compound  space group  system  functional  remark  result  experiment
Lu-Hg-Sn compound LuHgSn  No. 216  with the lattice vectors of LuAuSn  DFT-PBEsol  -  mean distance to the nearest neighbour 2.840 Å; mean distance from the Hg site to its 8 nearest neighbours 2.840 Å  -
ordered PbS0.75Te0.25  No. 8  ordered P1 structure with 46% unlike-atom pairs  DFT (LDA)  doubtful: it includes the strain energy of another functional's geometry  formation energy -0.47 eV/atom  -
Pb3Sn2ZnS6  P4mm  -  PET-MAD-S 1.6 (machine-learned potential)  -  formation energy -0.56 eV/atom  -
La2AuGe3Si3  No. 38  -  SCAN  -  density of states within about 0.2 eV of the Fermi level 0.246 states/eV per atom  -
Lu-Cu-Sn compound LuCuSn  No. 186  -1.6% biaxial strain parallel to (10-10)  SCAN  -  density of states within about 0.2 eV of the Fermi level 0.140 states/eV per atom  -
gallium telluride GaTe  -  free-standing 2D crystal, biaxial in-plane strain ε = -1%  rSCAN  -  electron affinity 3.72 eV  -
strontium vanadium manganese oxide SrVMn2O7  No. 59  -  PBE+U  -  net magnetic moment 0.64 μB/atom  -
sylvanite AuAgTe4  -  uniaxial strain ∥ [010]: +0.75%  DFT-r2SCAN  -  volume 29.6 Å³/atom  unstrained AuAgTe4 (P2/c): volume = 27.81 Å³/atom (diffraction)
ordered Mg0.5Zn0.5Cl2  -  free-standing 2D crystal  DFT-PBEsol  -  ionization energy 7.85 eV  -
NaLaZr2O6  Pmm2  -  DFT-r2SCAN  -  calculated band gap 4.02 eV  -
InAl2P2As  No. 119  with the lattice vectors of InGa2P2As  PET-OMat-S (machine-learned potential)  -  bulk modulus 67 GPa  -
Hf4VC5  R-3m  -  SCAN  doubtful: it includes the strain energy of another functional's geometry  formation energy -0.95 eV/atom  -